{"compound": "ordered PbSnSTe0.5Se0.5", "space_group": "#25", "method": "MACE-MPA-0 (machine-learned potential)", "enthalpy of formation [eV per atom]": -0.4}
{"compound": "LiLa3In4", "space_group": "#107", "method": "MS2", "D(EF) [states/eV per atom]": 0.837}
{"compound": "Li2CuTlAs2", "space_group": "R3m", "system": "at 10 GPa", "method": "DFT-PBEsol", "theoretical Eg [eV]": 0.0}
{"compound": "rutile CoF2", "method": "DFT-PBEsol", "ρ_calc [g/cm3]": 4.759, "average nearest-neighbor distance [Å]": 1.977, "a [Å]": 4.609, "lattice constant c [Å]": 3.184, "mean distance d_avg of the 6 nearest atoms from the Co site [Å]": 2.022, "experimental value": "density = 4.46 g/cm³ (298 K), a = 4.695, c = 3.182 Å (rutile, 300 K)"}